{"compound": "bismuth pentafluoride", "space_group": "I4/m, No. 87", "method": "PBE+D3(BJ)", "volume [Å³ per atom]": 16, "experiment": "volume 15.26 Å³/atom (diffraction)"}
{"compound": "(100) orthorhombic platinum silicide surface", "system": "t_film = 11.2 Å", "method": "optB88-vdW", "density of states within about 0.2 eV of the Fermi level [states/eV per atom]": 0.273}
{"compound": "low cristobalite (silica)", "system": "(001) surface, t_film = 5.3 Å", "method": "LDA", "electron affinity [eV]": 4.6, "experiment": "SiO2 (amorphous): electron affinity 0.9 eV (298 K)"}
{"compound": "PtFeCo3Ni3", "space_group": "C2/m", "method": "PBEsol", "mean distance from Ni to its 12 nearest neighbours [Å]": 2.510, "mean distance from Co to its 12 nearest neighbours [Å]": 2.510}
{"compound": "(0001) NaMo3Se3 surface", "space_group": "P6_3/m, No. 176", "system": "t_film = 6.7 Å", "method": "PBEsol", "mean distance to the nearest neighbour [Å]": 2.607, "distance between the film's outermost nuclei [Å]": 4.521, "shortest distance between two atoms [Å]": 2.455}
{"compound": "zincblende zinc selenide", "space_group": "F-43m, No. 216", "system": "Li_i^{×}, 32-atom host supercell, Zn-rich regime", "method": "SevenNet-0+D3(BJ) (machine-learned potential)", "defect formation energy [eV]": -0.9}
{"compound": "NiPO3", "space_group": "C2/m, No. 12", "system": "freestanding sheet, 1 monolayer", "method": "LDA", "remark": "not the ground state", "net moment [μB per atom]": 0.4}
{"compound": "Ga2NAs", "space_group": "P3m1, No. 156", "method": "PBE", "lattice constant a [Å]": 3.629, "lattice constant c [Å]": 6.099, "density [g/cm³]": 5.451, "mean distance to the nearest neighbour [Å]": 2.118, "shortest distance between two atoms [Å]": 1.971}
{"compound": "Cu4Mn2SnPtS8", "space_group": "Amm2, No. 38", "method": "MACE-MPA-0 (machine-learned potential)", "shear modulus (Hill average) [GPa]": 17.13, "Young's modulus (Hill average) [GPa]": 47.46, "highest zone-centre vibration of the computed cell [cm⁻¹]": 319.0, "Poisson's ratio (Hill average)": 0.386, "longitudinal speed of sound in a polycrystal [km/s]": 4.308, "transverse speed of sound in a polycrystal [km/s]": 1.858}
{"compound": "ScCu2N2Cl", "space_group": "P-6m2, No. 187", "method": "AM05", "remark": "doubtful: it includes the strain energy of another functional's geometry", "energy of formation [eV per atom]": -0.4}
{"compound": "cadmium diphosphide", "space_group": "Pna2_1, No. 33", "system": "V_P^{×} (site 1 of 2), periodic cell with 24 atoms", "method": "r2SCAN", "largest shift of a host atom [Å]": 0.353}
{"compound": "(11-20) MgZnO2 surface", "space_group": "R-3m, No. 166", "system": "t_film = 4.5 Å", "method": "PBEsol", "ionization potential [eV]": 4.3}